DFT results

calomel (mercury monochloride) / PBE+D3 / lattice constant a: 4.492 Å / lattice constant c: 11.012 Å; vs measured: a = 4.48, c = 10.906 Å
orthorhombic caesium hydroxide [No. 36] / r2SCANh / lattice constant a: 4.321 Å / lattice constant b: 11.410 Å / lattice constant c: 4.495 Å
orthorhombic LuFeO3 [No. 62] / PBEsol / lattice constant a: 5.566 Å / lattice constant b: 7.485 Å / lattice constant c: 5.144 Å; vs measured: a = 5.215, b = 5.554, c = 7.564 Å (orthorhombic perovskite, Pbnm setting, powder XRD, on the paper's own axes)
olivine-type Cd2GeO4 [Pnma] / BLYP / lattice constant a: 11.534 Å / lattice constant b: 6.756 Å / lattice constant c: 5.333 Å; vs measured: a = 11.12, b = 6.57, c = 5.19 Å (diffraction, on the paper's own axes)
δ-AuSn [No. 194] / vdW-DF3-opt2 / lattice constant a: 4.369 Å / lattice constant c: 5.636 Å; vs measured: a = 4.322, c = 5.522 Å (B8_1)
rocksalt sodium fluoride / rVV10 / lattice constant a: 4.634 Å; vs measured: a = 4.62 Å (298 K, x-ray diffraction)
cubic ytterbium [No. 225] / revPBE / lattice constant a: 5.327 Å; vs measured: a = 5.46 Å (fcc, 298 K)
Ta4AlC3 MAX phase / revTPSS / lattice constant a: 3.077 Å / lattice constant c: 24.573 Å; vs measured: a = 3.087, c = 23.7 Å (β (413 MAX phase))
Ni3Si [Pm-3m] / rev-vdW-DF2 / lattice constant a: 3.491 Å; vs measured: a = 3.5 Å (L1_2)
rocksalt holmium(III) nitride / PBEsol / lattice constant a: 4.820 Å; vs measured: a = 4.877 Å (NaCl type)
hexagonal ScOs2 [No. 194] / PBE0 / lattice constant a: 5.157 Å / lattice constant c: 8.551 Å; vs measured: a = 5.179, c = 8.484 Å (C14)
orthorhombic thulium orthoferrite / r2SCAN+rVV10 / lattice constant a: 5.550 Å / lattice constant b: 7.511 Å / lattice constant c: 5.172 Å; vs measured: a = 5.576, b = 7.584, c = 5.251 Å (diffraction, on the paper's own axes)
orthorhombic Cs2HgSe2 [No. 55] / revPBE / lattice constant a: 8.846 Å / lattice constant b: 10.830 Å / lattice constant c: 5.033 Å; vs measured: a = 8.185, b = 10.33, c = 4.711 Å (100 K, diffraction, on the paper's own axes)
Magnéli phase V5O9 / PBE / lattice constant a: 5.509 Å / lattice constant b: 7.057 Å / lattice constant c: 8.401 Å / cell angle α: 69.26 degrees / cell angle β: 75.21 degrees / cell angle γ: 70.67 degrees; vs measured: a = 5.47 Å (four-circle X-ray diffraction, on the paper's own axes)
scheelite-type strontium molybdate(VI) [No. 88] / AM05 / lattice constant a: 5.411 Å / lattice constant c: 12.016 Å; vs measured: a = 5.38, c = 11.97 Å (scheelite type)
tetragonal aurous iodide [No. 138] / PBE / lattice constant a: 4.607 Å / lattice constant c: 14.729 Å; vs measured: a = 4.355, c = 13.709 Å (295 K, synchrotron powder XRD)
chalcopyrite zinc germanium diarsenide / optB88-vdW / lattice constant a: 5.737 Å / lattice constant c: 11.343 Å; vs measured: a = 5.671, c = 11.153 Å (experimental value quoted from earlier work)
B2 rhodium aluminide [No. 221] / LDA / lattice constant a: 2.949 Å; vs measured: a = 2.986 Å (CsCl type)
orthorhombic stannous sulfide [No. 62] / r2SCAN+D3 / lattice constant a: 11.165 Å / lattice constant b: 3.949 Å / lattice constant c: 4.458 Å; vs measured: a = 3.98, b = 4.33, c = 11.18 Å (orthorhombic layered, on the paper's own axes)
cubic thallium monoiodide / r2SCANh / lattice constant a: 4.243 Å; vs measured: a = 4.18 Å (CsCl type)
cubic potassium iodide [No. 225] / r2SCAN / lattice constant a: 7.093 Å; vs measured: a = 7.049 Å (diffraction)
epsilon-Cu3Sn [No. 63] / LAK / lattice constant a: 5.607 Å / lattice constant b: 48.832 Å / lattice constant c: 4.379 Å; vs measured: a = 5.519, b = 47.768, c = 4.332 Å (293 K, diffraction, on the paper's own axes)
monoclinic KYbSiS4 [No. 4] / HSEsol / lattice constant a: 6.297 Å / lattice constant b: 6.508 Å / lattice constant c: 8.510 Å / cell angle β: 107.37 degrees; vs measured: a = 6.316, b = 6.557, c = 8.571 Å (single crystal, 298 K, single-crystal X-ray diffraction, on the paper's own axes)
NaBH4 [P42/nmc] / HSE06 / lattice constant a: 4.335 Å / lattice constant c: 5.846 Å; vs measured: a = 4.332 Å (low-temperature tetragonal, below 190 K, X-ray diffraction)
AlOCl [Pmmn] / SCAN / lattice constant a: 3.140 Å / lattice constant b: 3.614 Å / lattice constant c: 7.980 Å; vs measured: a = 3.61, b = 3.62, c = 7.67 Å (diffraction, on the paper's own axes)
Pd3Si [Pnma] / PBE+D3 / lattice constant a: 5.739 Å / lattice constant b: 7.553 Å / lattice constant c: 5.263 Å; vs measured: a = 5.735, b = 7.555, c = 5.26 Å (diffraction, on the paper's own axes)
Sr2SnSe5 [P21212] / PBEsol / lattice constant a: 12.031 Å / lattice constant b: 16.385 Å / lattice constant c: 8.528 Å; vs measured: a = 12.057, b = 16.583, c = 8.639 Å (293 K, diffraction, on the paper's own axes)
monoclinic Bi2Hg3S2Cl8 [No. 12] / r2SCANh / lattice constant a: 13.076 Å / lattice constant b: 7.490 Å / lattice constant c: 9.377 Å / cell angle β: 116.86 degrees; vs measured: a = 12.938, b = 7.383, c = 9.261 Å (on the paper's own axes)
tetragonal zirconium(IV) silicate [No. 141] / LAK / lattice constant a: 6.657 Å / lattice constant c: 6.016 Å; vs measured: a = 6.604, c = 5.979 Å (zircon, powder, synthetic, undoped, X-ray diffraction)
monoclinic Na2In2GeSe6 [No. 9] / r2SCAN / lattice constant a: 12.720 Å / lattice constant b: 8.252 Å / lattice constant c: 12.938 Å / cell angle β: 108.58 degrees
GaNb4S8 [F-43m] / r2SCAN-L / lattice constant a: 10.054 Å; vs measured: a = 9.987 Å (50 K, diffraction)
Heusler Ni2NbGa [Fm-3m] / rVV10 / lattice constant a: 6.023 Å; vs measured: a = 5.958 Å (Cu2MnAl type)